{"compound": "cubic strontium titanate", "system": "vanadium on the Ti site, 1/8 substitution", "method": "DFT-PBEsol", "lattice constant a [Å]": 3.886, "average nearest-neighbor distance at the 6-coordinate dopant site [Å]": 1.908, "volumetric strain based on volume per atom [%]": -0.735}
{"compound": "lead sulfide", "space_group": "#186", "system": "(112̄0) surface, 8.2 Å thick", "method": "revPBE", "electron affinity χ [eV]": 3.26, "measured": "PbS (Fm-3m): electron affinity = 4.6 eV (300 K)"}
{"compound": "Si5C4Ge", "space_group": "Cm", "system": "neutral C vacancy (site 1 of 2), 30-atom cell", "method": "DFT-PBEsol", "remark": "doubtful: it relaxed to a cell whose proportions differ from the given one's by over 8%", "mean density of states in a window of roughly ±0.4 eV centred on EF [states/eV per atom]": 0.131}
{"compound": "MgNiTe₄", "space_group": "#14", "method": "DFT-PBEsol", "shortest interatomic distance d_min [Å]": 2.550}
{"compound": "ordered In₀.₂₅Ga₀.₇₅As", "space_group": "#38", "method": "DFT-r2SCAN", "formation energy per atom [eV per atom]": -0.42}
{"compound": "GeSb2Se2Te2", "space_group": "R3m", "method": "rev-vdW-DF2", "lattice constant a [Å]": 4.146, "c [Å]": 40.16}
{"compound": "Nb2O5", "space_group": "Pmmn", "system": "(010) surface, 6.4 Å film", "method": "DFT-PBEsol", "electron affinity χ [eV]": 3.99, "measured": "Nb2O5 (phase not stated): electron affinity = 4.25 eV (from conduction band minimum versus vacuum)"}
{"compound": "Hf₄CN₃", "space_group": "#12", "system": "(010) surface, 4.8 Å thick", "method": "DFT-PBE", "work function φ [eV]": 3.58}
{"compound": "LaAuSb₂", "space_group": "#129", "system": "(100) surface, 8.8 Å thick", "method": "DFT (LDA)", "average nearest-neighbor distance [Å]": 2.866, "slab thickness d between the centres of the outermost atoms [Å]": 7.337, "shortest interatomic distance d_min [Å]": 2.658}
{"compound": "GeSiCSn", "space_group": "#160", "system": "(112̄0) surface, 3.8 Å thick", "method": "DFT-PBE", "average nearest-neighbor distance [Å]": 2.016, "slab thickness d between the centres of the outermost atoms [Å]": 2.926, "shortest interatomic distance d_min [Å]": 1.792}
{"compound": "MgZn2O3", "space_group": "P63mc", "system": "neutral Zn-on-Mg antisite, 48-atom cell", "method": "B3LYP", "calculated largest energy gap near the Fermi level [eV]": 3.466, "calculated gap between the highest occupied and lowest unoccupied levels [eV]": 3.466, "measured": "MgZn2O3 (alloy, P63mc): band gap = 3.99 eV (film, optical transmission)"}
{"compound": "lanthanum monosilicide", "space_group": "#63", "system": "(100) surface, 4.6 Å thick", "method": "DFT-r2SCAN", "remark": "doubtful", "mean density of states in a window of roughly ±0.2 eV centred on EF [states/eV per atom]": 0.524}
{"compound": "ordered Cd₀.₅Hg₀.₅Se", "space_group": "#156", "method": "DFT-HSE06", "calculated bandgap energy [eV]": 0.51}
{"compound": "silicon nitride", "system": "(0001) slab, approx. thickness 7 Å, Sb instead of the outermost N", "method": "PBE+D3(BJ)", "electron affinity χ [eV]": 3.69}
{"compound": "cubic Laves phase LaPt₂", "method": "DFT-PBEsol", "mean density of states in a window of roughly ±0.4 eV centred on EF [states/eV per atom]": 0.492}
{"compound": "simple cubic germanium", "space_group": "#221", "system": "neutral Bᵢ center, pure-element reservoirs, 32-atom supercell", "method": "DFT-r2SCAN", "remark": "doubtful: it includes the strain energy of another functional's geometry", "formation energy [eV]": 2.07}
{"compound": "Ti₅CN₄", "space_group": "#12", "system": "neutral C_N center (site 2 of 2), pure-element reservoirs, 30-atom supercell", "method": "DFT (LDA)", "remark": "doubtful: it includes the strain energy of another functional's geometry", "formation energy [eV]": 2.38}
{"compound": "ZrSnO₄", "space_group": "#141", "method": "DFT-PBEsol", "cell volume per atom [A^3/atom]": 13.1}
{"compound": "Co4SiGe", "space_group": "P21/m", "system": "(010) surface, 3.7 Å film", "method": "DFT (LDA)", "mean density of states in a window of roughly ±0.2 eV centred on EF [states/eV per atom]": 1.306, "electron spin polarization in an energy window around EF [%]": -51.52, "largest local magnetic moment (spin contribution) [Bohr magnetons]": 1.277}
{"compound": "sodium niobate", "space_group": "#161", "system": "(112̄0) surface, 10.8 Å thick", "method": "DFT (LDA)", "specific surface energy [J/m2]": 1.17}
{"compound": "Sn₃S₃Te₂Se", "system": "ultrathin sheet", "method": "DFT-PBE", "average nearest-neighbor distance [Å]": 2.717, "distance between the outermost atomic planes [Å]": 3.284, "lattice constant a [Å]": 6.715, "mean separation ⟨d⟩ between selenium and its 3 closest neighbors [Å]": 2.716, "mean separation ⟨d⟩ between tellurium and its 3 closest neighbors [Å]": 2.917}
{"compound": "ordered Cs₀.₅K₁.₅Se₃", "space_group": "#8", "method": "DFT-PBE", "polycrystalline longitudinal sound velocity [km/s]": 2.503, "transverse sound velocity vt of the polycrystalline aggregate [km/s]": 1.414, "elastic-constant Debye temperature TD [K]": 144.3}
{"compound": "HfVS₄", "space_group": "#7", "method": "DFT (LDA)", "remark": "doubtful: it includes the strain energy of another functional's geometry", "formation energy per atom [eV per atom]": -1.29}
{"compound": "SnSi5C6", "space_group": "P3m1", "system": "Sb substituting for Sn, 1 in 4", "method": "SCAN", "remark": "doubtful: it includes the strain energy of another functional's geometry", "substitution energy E_sub [eV]": 1.63}
{"compound": "NiFe", "system": "(101) slab, t_film ≈ 10 Å, surface ∥ parent {111}_cubic", "method": "DFT-PBEsol", "magnetic moment [μB per atom]": 1.70}
{"compound": "RuMo", "space_group": "#166", "system": "(112̄0) surface, 6.9 Å thick", "method": "DFT-PBE", "work function φ [eV]": 4.18}
{"compound": "Ge5C7", "space_group": "Cm", "method": "PET-MAD-S 1.6 (machine-learned potential)", "incompressibility [GPa]": 116}
{"compound": "Li2Mg3As2S", "space_group": "P4/mmm", "method": "revPBE+D3(BJ)", "mean density of states in a window of roughly ±0.4 eV centred on EF [states/eV per atom]": 0.177}
{"compound": "GaAl₅As₆", "space_group": "#25", "method": "PET-MAD-S 1.6 (machine-learned potential)", "cell volume per atom [A^3/atom]": 22.9}
{"compound": "CoAl", "space_group": "R-3m", "system": "(10-10) surface, 5.4 Å film", "method": "DFT-PBE", "mean density of states in a window of roughly ±0.2 eV centred on EF [states/eV per atom]": 0.872, "electron spin polarization in an energy window around EF [%]": -29.35, "largest local magnetic moment (spin contribution) [Bohr magnetons]": 1.365}
{"compound": "Sc₂AlN₃", "space_group": "#71", "system": "(001) surface, 9.2 Å thick", "method": "PET-OMat-S (machine-learned potential)", "specific surface energy [J/m2]": 2.44}
{"compound": "NaScZn₄N₄", "space_group": "#10", "system": "(100) surface, 11.5 Å thick", "method": "PBE0", "calculated direct gap Eg,dir [eV]": 2.505}